Formula	Space group	Case	Functional	Remark	Result	expt.
AuPd	Imm2, orthorhombic	-	EAM (force field)	-	energy relative to the P4/nmm order -14.63 meV/atom	-
O$_{6}$PbSrZr$_{2}$	P4/mmm, tetragonal	-	r2SCAN+rVV10	-	formation energy -3.21 eV per atom	-
Pt$_{2}$Si	I4/mmm, tetragonal	(001) biaxial strain, ε = -0.5%	r²SCAN	-	volume 15.4 Å³ per atom	unstrained Pt2Si (I4/mmm): volume = 15.49 Å³/atom (diffraction)
Ni$_{3}$Si	Pm$\bar{3}$m, cubic	-	PET-OMat-S (machine-learned potential)	-	shear modulus (Hill average) 110.6 GPa; Young's modulus (Hill average) 283.3 GPa; elastic constant C11 319.0 GPa; elastic constant C12 163.2 GPa; elastic constant C44 139.9 GPa; Poisson's ratio (Hill average) 0.281	Young's modulus = 139.3 GPa
AuLi$_{2}$Sb	F$\bar{4}$3m, cubic	-	r2SCAN+D4	-	density of states within about 0.2 eV of the Fermi level 0.049 states/eV per atom	-
PTeSbSe2	-	sheet	PBE	-	mean distance to the nearest neighbour 2.586 Å; height between the outermost atoms 5.716 Å; lattice constant a 3.912 Å; lattice constant b 10.22 Å; mean distance from the Sb site to its first shell of neighbours 2.873 Å	-
AlAsInP	Pmm2, orthorhombic	-	PET-OMAD-S (machine-learned potential)	-	lowest optical phonon at the zone centre (negative if imaginary) 73.61 cm⁻¹	-
GeMgSb$_{2}$	Pna2$_{1}$, orthorhombic	-	r²SCAN	-	density 4.486 g/cm³; mean distance to the nearest neighbour 2.682 Å; lattice constant a 7.631 Å; lattice constant b 9.025 Å; lattice constant c 7.319 Å; mean distance from the Sb site to its 4 nearest neighbours 2.739 Å	-
AgCl$_{2}$Li	R$\bar{3}$m, rhombohedral	-	PBEsol	without LO-TO splitting	highest zone-center phonon 275 cm⁻¹	-
GeO$_{8}$Zr$_{3}$	I$\bar{4}$2m, tetragonal	(001) biaxial strain, ε = +1.6%	PET-OMat-S (machine-learned potential)	-	energy relative to the unstrained cell 7.924 meV/atom; mean in-plane stress, positive in tension 6.950 GPa	-
O$_{4}$SiV	I4$_{1}$md, tetragonal	-	revTPSS	-	magnetic moment 0.17 μB per atom	-
Ni2STe	Cm	-	PBEsol	-	density of states within about 0.4 eV of the Fermi level 0.711 states/eV per atom	-
LaNi2SnPb	I4mm	-	PET-OMat-S (machine-learned potential)	without LO-TO splitting	highest zone-center phonon 224 cm⁻¹	-
Al$_{5}$GaP$_{6}$	Cm, monoclinic	-	LDA	doubtful	electron effective mass 0.32 electron masses	-
Ga$_{2}$InP$_{3}$	Imm2, orthorhombic	pressurized to 2 GPa	PBEsol	-	lattice constant a 3.904 Å; lattice constant b 11.74 Å; lattice constant c 5.551 Å; density 4.533 g/cm³; mean distance to the nearest neighbour 2.362 Å; shortest distance from Ga to its first shell of neighbours 2.334 Å	-
HfSiO4	Cmmm	-	GW (G0W0@PBE)	-	computed smallest direct gap 3.764 eV	-